DFT results

1. cubic Ca₂Sn, +2% [001] uniaxial strain: PBEsol on HSE06 bands + spin-orbit coupling orientation-averaged electron mobility at 300 K 139.8 cm²/(V s), electron mobility along the stress direction at 300 K 125.4 cm²/(V s), mean electron mobility transverse to the applied stress at 300 K 147.1 cm²/(V s), Tr(μh)/3 at T = 300 K 10.61 cm²/(V s), 300 K mobility of holes in the loading direction 4.810 cm²/(V s), 300 K mobility of holes averaged over directions perpendicular to the stress 13.50 cm²/(V s)
2. wurtzite AlN (P63mc): PBEsol on HSE06 bands + spin-orbit coupling orientation-averaged electron mobility at 300 K 841.5 cm²/(V s), electron mobility perpendicular to the c axis at 300 K 970.9 cm²/(V s), c-axis electron mobility at 300 K 582.8 cm²/(V s), Tr(μh)/3 at T = 300 K 72.69 cm²/(V s), μh in the basal plane at 300 K 27.65 cm²/(V s), out-of-plane (c-axis) hole mobility at 300 K 162.8 cm²/(V s); vs observed: electron mobility = 426 cm²/(V s), hole mobility = 14 cm²/(V s) (298 K), hole mobility = 14 cm²/(V s) (wurtzite, 300 K, intrinsic)
3. GeSi₃ (P4̄m2, No. 115): PBEsol on HSE06 bands + spin-orbit coupling (remark: doubtful) orientation-averaged electron mobility at 300 K 1909 cm²/(V s), electron mobility perpendicular to the c axis at 300 K 1213 cm²/(V s), c-axis electron mobility at 300 K 3302 cm²/(V s), Tr(μh)/3 at T = 300 K 978.4 cm²/(V s), μh in the basal plane at 300 K 984.5 cm²/(V s), out-of-plane (c-axis) hole mobility at 300 K 966.4 cm²/(V s)
4. MgSe₂Zn (P4̄m2, No. 115), pressure: 2 GPa: PBEsol on HSE06 bands + spin-orbit coupling orientation-averaged electron mobility at 300 K 476.0 cm²/(V s), electron mobility perpendicular to the c axis at 300 K 479.9 cm²/(V s), c-axis electron mobility at 300 K 468.1 cm²/(V s), Tr(μh)/3 at T = 300 K 34.72 cm²/(V s), μh in the basal plane at 300 K 35.44 cm²/(V s), out-of-plane (c-axis) hole mobility at 300 K 33.29 cm²/(V s)
5. BP (R-3m): PBEsol on HSE06 bands + spin-orbit coupling orientation-averaged electron mobility at 300 K 520.0 cm²/(V s), electron mobility perpendicular to the c axis at 300 K 432.6 cm²/(V s), c-axis electron mobility at 300 K 694.9 cm²/(V s); vs observed: BP (F-43m): electron mobility = 120 cm²/(V s) (300 K, drift mobility, purest material), electron mobility = 40 cm²/(V s) (300 K); BP (zincblende, F-43m): electron mobility = 40 cm²/(V s) (300 K, approximate)
6. Al₃InN₄ (Pm, No. 6): PBEsol on HSE06 bands + spin-orbit coupling orientation-averaged electron mobility at 300 K 656.5 cm²/(V s), Tr(μh)/3 at T = 300 K 44.80 cm²/(V s)
7. B₂GaN₂P (I4̄m2, No. 119), biaxial ε∥ = -0.5%, (110) plane: PBEsol on HSE06 bands + spin-orbit coupling orientation-averaged electron mobility at 300 K 227.1 cm²/(V s), average electron mobility in the strained plane at 300 K 177.3 cm²/(V s), mobility of electrons along the normal to the strained plane at T = 300 K 326.8 cm²/(V s), Tr(μh)/3 at T = 300 K 202.1 cm²/(V s), μh (strain-plane average, 300 K) 184.1 cm²/(V s), μh (300 K, perpendicular to the strained plane) 238.1 cm²/(V s)
8. As₂Cd (I4₁22, No. 98): PBEsol on HSE06 bands + spin-orbit coupling orientation-averaged electron mobility at 300 K 597.6 cm²/(V s), electron mobility perpendicular to the c axis at 300 K 482.7 cm²/(V s), c-axis electron mobility at 300 K 827.4 cm²/(V s), Tr(μh)/3 at T = 300 K 102.5 cm²/(V s), μh in the basal plane at 300 K 76.33 cm²/(V s), out-of-plane (c-axis) hole mobility at 300 K 154.9 cm²/(V s); vs observed: electron mobility = 100 cm²/(V s) (tetragonal, along a, 300 K), electron mobility = 100 cm²/(V s) (tetragonal, single crystal, 5e+14 carriers per cm³, along a, 297 K, Hall mobility, n-type, approximate), electron mobility = 400 cm²/(V s) (tetragonal, single crystal, 5e+14 carriers per cm³, along c, 297 K, Hall mobility, n-type, approximate), hole mobility = 100 cm²/(V s) (300 K)
9. MgCdZnO3 (P3m1), +1.5% uniaxial strain along [1-100]: PBEsol on HSE06 bands + spin-orbit coupling orientation-averaged electron mobility at 300 K 206.4 cm²/(V s), electron mobility along the stress direction at 300 K 187.8 cm²/(V s), mean electron mobility transverse to the applied stress at 300 K 215.8 cm²/(V s)
10. cubic CdS (F4̄3m, No. 216), [110]–[001] shear strain: +3%: PBEsol on HSE06 bands + spin-orbit coupling orientation-averaged electron mobility at 300 K 414.3 cm²/(V s), Tr(μh)/3 at T = 300 K 37.76 cm²/(V s); vs observed: unstrained CdS (hexagonal, P63mc): hole mobility = 50 cm²/(V s) (300 K, highest reported); unstrained CdS (sphalerite, F-43m): electron mobility = 20 cm²/(V s)
11. wurtzite InN, biaxial ε∥ = -1.5%, (101̄0) plane: PBEsol on HSE06 bands + spin-orbit coupling orientation-averaged electron mobility at 300 K 4861 cm²/(V s), average electron mobility in the strained plane at 300 K 4740 cm²/(V s), mobility of electrons along the normal to the strained plane at T = 300 K 5104 cm²/(V s), Tr(μh)/3 at T = 300 K 83.50 cm²/(V s), μh (strain-plane average, 300 K) 101.2 cm²/(V s), μh (300 K, perpendicular to the strained plane) 48.03 cm²/(V s); vs observed: unstrained InN (wurtzite, P63mc): electron mobility = 3200 cm²/(V s), hole mobility = 30 cm²/(V s) (300 K)
12. KLiBe2As2 (P-3m1): PBEsol on HSE06 bands + spin-orbit coupling orientation-averaged electron mobility at 300 K 37.73 cm²/(V s), electron mobility perpendicular to the c axis at 300 K 42.67 cm²/(V s), c-axis electron mobility at 300 K 27.86 cm²/(V s), Tr(μh)/3 at T = 300 K 76.42 cm²/(V s), μh in the basal plane at 300 K 112.3 cm²/(V s), out-of-plane (c-axis) hole mobility at 300 K 4.661 cm²/(V s)
13. BeS₂Zn (R3m, No. 160), biaxial ε∥ = -0.8%, (0001) plane: PBEsol on HSE06 bands + spin-orbit coupling orientation-averaged electron mobility at 300 K 169.7 cm²/(V s), average electron mobility in the strained plane at 300 K 154.6 cm²/(V s), mobility of electrons along the normal to the strained plane at T = 300 K 199.9 cm²/(V s), Tr(μh)/3 at T = 300 K 69.36 cm²/(V s), μh (strain-plane average, 300 K) 87.78 cm²/(V s), μh (300 K, perpendicular to the strained plane) 32.51 cm²/(V s)
14. AuSiAs (R3m): PBEsol on HSE06 bands + spin-orbit coupling orientation-averaged electron mobility at 300 K 3209 cm²/(V s), electron mobility perpendicular to the c axis at 300 K 2628 cm²/(V s), c-axis electron mobility at 300 K 4369 cm²/(V s), Tr(μh)/3 at T = 300 K 858.2 cm²/(V s), μh in the basal plane at 300 K 1104 cm²/(V s), out-of-plane (c-axis) hole mobility at 300 K 366.1 cm²/(V s)
15. MgSrTe₂ (R3̄m, No. 166): PBEsol on HSE06 bands + spin-orbit coupling orientation-averaged electron mobility at 300 K 74.94 cm²/(V s), electron mobility perpendicular to the c axis at 300 K 62.53 cm²/(V s), c-axis electron mobility at 300 K 99.75 cm²/(V s), Tr(μh)/3 at T = 300 K 57.49 cm²/(V s), μh in the basal plane at 300 K 41.05 cm²/(V s), out-of-plane (c-axis) hole mobility at 300 K 90.38 cm²/(V s)
16. Mg₂Si (Fm3̄m, No. 225), biaxial ε∥ = +3%, (110) plane: PBEsol on HSE06 bands + spin-orbit coupling orientation-averaged electron mobility at 300 K 405.8 cm²/(V s), average electron mobility in the strained plane at 300 K 524.9 cm²/(V s), mobility of electrons along the normal to the strained plane at T = 300 K 167.5 cm²/(V s), Tr(μh)/3 at T = 300 K 275.2 cm²/(V s), μh (strain-plane average, 300 K) 121.0 cm²/(V s), μh (300 K, perpendicular to the strained plane) 583.6 cm²/(V s); vs observed: unstrained Mg2Si (Fm-3m): electron mobility = 405 cm²/(V s) (300 K), hole mobility = 65 cm²/(V s) (300 K, Hall mobility)